Simulation summary

* Al7ZnSc3Ge (Pmmm), (113) slab: DFT (r2SCAN) surface energy 1.23 J/m2
* Ti2AlO4 (Fd-3m): DFT (r2SCAN) width of the clear window above the lowest plasmon 0.00 eV, chroma C* 58, lightness L* 71, redness a* -3, yellowness b* 57, least plasma energy over polarisations 1.35 eV
* AuBiTe2 (R3m): DFT-PBEsol energy of formation -0.06 eV/atom
* AlIr3Ge3 (P41212), (103) slab: DFT (r2SCAN) work function 4.56 eV
* NiCo2Si6 (P-3m1): r²SCAN, from the optical spectrum plasma energy of the free electrons 5.77 eV
* YHS (P63/mmc): r²SCANh theoretical band gap 3.06 eV
* YZr3Ni5Sb5 (P1): r²SCAN with independent particles and HSE06's gap, where absorption reaches 1 per μm (remark: by direct transitions alone, 0.63 eV above the indirect gap) photon energy at which absorption reaches 1 per μm 1.32 eV
* NiSmC2 (Amm2): DFT (r2SCAN) (remark: 4f moments left out) net moment 0.00 μB/atom; vs measured: saturation moment per atom 0.08 μB (orthorhombic Amm2, single crystal, single-crystal magnetisation)
* cinnabar-type HgSe: HSEsol energy of formation -0.28 eV/atom; vs measured: HgSe (cubic, F-43m): formation enthalpy -59 kJ/mol
* Ga2Pt2O7 (P2/m): DFT (r2SCAN) theoretical band gap 1.11 eV
* Ga2MgN2 (R-3m): DFT (r2SCAN) energy of formation -0.66 eV/atom
* MgZn3Se4 (I-42m): r²SCAN+rVV10 density 4.78 g/cm³, energy above competing phases 17 meV/atom, cohesive energy 3.18 eV/atom
* Ga2In2MgO7 (P63mc): DFT (r2SCAN) net moment 0.00 μB/atom
* orthorhombic AgSCN: DFT (r2SCAN) shear modulus 6 GPa, Young's modulus 17 GPa
* Sn4SbPTe4 (C2/m): DFT (r2SCAN) net moment 0.00 μB/atom
* VMg3S4 (P63/mmc): r²SCAN+rVV10 net moment 0.00 μB/atom